DFT results

When α-AlH<sub>3</sub> is calculated with HSE06+D3, the enthalpy of formation is -0.05 eV atom⁻¹. Measurements on it find a formation enthalpy of -0.02954 eV/atom (powder, calorimetry).
We ran PBE+D3 on Pb<sub>5</sub>S<sub>2</sub>I<sub>6</sub> (C2/m) and found that its mean atomic volume is 35.3 Å³ per atom. When it is measured, the volume is 35.26 Å³/atom (diffraction).
We ran revPBE+D3 on LaSbS<sub>2</sub>Br<sub>2</sub> (P2<sub>1</sub>/c) and found that its computed E<sub>g</sub> (direct) is 2.13 eV.
When Ni<sub>31</sub>Si<sub>12</sub> (P321) is calculated with r2SCAN+rVV10, the energy of cohesion is 5.36 eV atom⁻¹.
We ran HSEsol on V<sub>2</sub>GeC (P6<sub>3</sub>/mmc) (remark: the same as without the splitting, since it is a metal in HSEsol) and found that its highest Γ phonon frequency (with NAC) is 691 cm^-1.
We ran G0W0 from PBE on CsB<sub>3</sub>O<sub>5</sub> (P2<sub>1</sub>2<sub>1</sub>2<sub>1</sub>) (on the r2SCAN structure) and found that its computed band gap E<sub>g</sub> is 8.56 eV. In the lab, it shows an optical gap of 7.42 eV (absorption edge).
We ran AM05 on EuF3 (Pnma) and found that its local spin moment on Eu is 5.94 μB.
When orthorhombic HoFeO<sub>3</sub> is calculated with PBE0 (remark: 4f levels left out), the computed E<sub>g</sub> (direct) is 4.41 eV. Experimentally, it has a band gap of 2.07 eV (orthorhombic GdFeO3-type perovskite, powder, 300 K, UV-Vis-NIR absorption).
We ran revTPSS on Cu<sub>2</sub>ZnGeSe<sub>4</sub> (I-4) and found that its mean atomic volume is 21.8 Å³ per atom. As measured, Cu2ZnGeSe4 (I-42m) has a volume of 21.73 Å³/atom (diffraction).
When L21 Ru<sub>2</sub>VGe is calculated with vdW-DF3-opt2, the local spin moment on V is 0.88 μB.
When tetragonal CsAuCl<sub>3</sub> perovskite is calculated with rev-vdW-DF2, the computed E<sub>g</sub> (direct) is 0.53 eV.
When Li<sub>2</sub>Pt<sub>3</sub>B (P4<sub>3</sub>32) is calculated with optB88-vdW, the mean atomic volume is 13.3 Å³ per atom. In experiments on it, the volume is 12.84 Å³/atom (diffraction).
When B1 CrN is calculated with HSE06, the computed E<sub>g</sub> (direct) is 1.87 eV.
We ran G0W0 from r2SCAN on defect chalcopyrite HgGa<sub>2</sub>S<sub>4</sub> (on the r2SCAN structure) and found that its computed band gap E<sub>g</sub> is 2.99 eV. When it is measured, the band gap is 3.0 eV (extrapolated to 0 K, by photoluminescence excitation, on a single crystal).
When C15 ZrV2 (Fd-3m) is calculated with LDA, the a-axis length is 7.179 Å. As measured, ZrV2 (Fd-3m) has a = 7.419 Å (diffraction).
When V<sub>4</sub>O<sub>7</sub> (P-1) is calculated with rev-vdW-DF2, the longitudinal acoustic velocity (v<sub>L</sub>) is 8.30 km/s, the transverse sound velocity v<sub>t</sub> is 4.32 km/s and the Debye temperature T<sub>D</sub> is 664 K. In experiments on it, the Debye temperature is 729 K.
When vacancy-ordered double perovskite Rb<sub>2</sub>SnBr<sub>6</sub> is calculated with BLYP, the a-axis length is 11.350 Å. Measurements on it find a = 10.64 Å.
We ran r2SCANh on epsilon-FeSi and found that its enthalpy of formation is -0.15 eV atom⁻¹. Measurements on it find a formation enthalpy of -80.3 kJ/mol, or -0.416 eV/atom (298 K).
We ran rVV10 on spinel CdCr<sub>2</sub>Se<sub>4</sub> (Fd-3m) and found that its local spin moment on Cr is 2.83 μB.
When Fe<sub>2</sub>BP<sub>3</sub>O<sub>12</sub> (P6<sub>3</sub>/m) is calculated with optB88-vdW (remark: in its own antiferromagnetic order), the total magnetic moment per atom is 0.00 Bohr magnetons per atom.
We ran BEEF-vdW on MgCr<sub>2</sub>O<sub>4</sub> (Cmcm) and found that its K<sub>0</sub> is 176 GPa. As measured, MgCr2O4 (Cmcm) has a bulk modulus of 185.4 GPa (with its pressure derivative fixed at 4, by x-ray diffraction under pressure).
We ran r2SCAN+rVV10 on chalcopyrite CdSnP<sub>2</sub> (I-42d) and found that its ε<sub>s</sub> is 13.3. Experiment gives it a static permittivity of 11.8 (chalcopyrite, 300 K, unpolarized, infrared).
We ran r2SCAN on cubic SrF2 (Fm-3m) and found that its mean atomic volume is 16.2 Å³ per atom. As measured, SrF2 (Fm-3m) has a volume of 15.54 Å³/atom (diffraction).
When CdSc<sub>2</sub>S<sub>4</sub> thiospinel is calculated with vdW-DF2, the a-axis length is 11.019 Å. As measured, CdSc2S4 (Fd-3m) has a = 10.726 Å (experimental value from ICSD).